Simulation summary

Formula, Symmetry, Case, Method, Result, experimental value
BGO (bismuth germanate), -, single point on the r2SCAN geometry, an optimally tuned hybrid with spin-orbit coupling, theoretical least direct gap 5.17 eV, "band gap 4.1 eV (eulytite, 298 K, approximate)"
uranium trisilicide, "Pm-3m, no. 221", -, HSE06, spin moment of U 1.42 μB, -
zinc telluride, "F-43m, no. 216", -, PBE, theoretical least direct gap 1.07 eV, band gap 2.26 eV (298 K)
A-lanthanum oxide, -, -, revPBE, bulk modulus 107 GPa, "bulk modulus 113 GPa (powder, high-pressure equation of state)"
MnPSe3, R-3, -, rev-vdW-DF2, volume 23.0 Å³ per atom, -
alpha-zinc phosphide, "P42/nmc, no. 137", single point on the r2SCAN geometry, CAM-B3LYP, theoretical least direct gap 3.48 eV, "band gap 1.5 eV (tetragonal, direct)"
LuFe2O4, "R-3m, no. 166", -, r2SCANh, theoretical band gap 1.16 eV, band gap 0.5 eV (optical spectroscopy)
α-bismuth triborate, "C2, no. 5", -, "r2SCAN+rVV10, corrected for spin-orbit coupling", energy of formation -2.29 eV per atom, -
zirconium dodecaboride, "Fm-3m, no. 225", -, r2SCAN, lattice constant a 7.393 Å, a = 7.408 Å
D8m pentamolybdenum trisilicide, -, -, HSE06+D3, lattice constant a 9.494 Å; lattice constant c 4.796 Å, "a = 9.62, c = 4.9 Å (W5Si3 type)"
Sr2Si5N8, "Pmn21, no. 31", -, RPBE, energy of formation -0.99 eV per atom, -
lacunar spinel GaV4Se8, "F-43m, no. 216", -, LAK, lattice constant a 10.369 Å, "a = 10.141 Å (cubic lacunar spinel, powder, 300 K, x-ray diffraction)"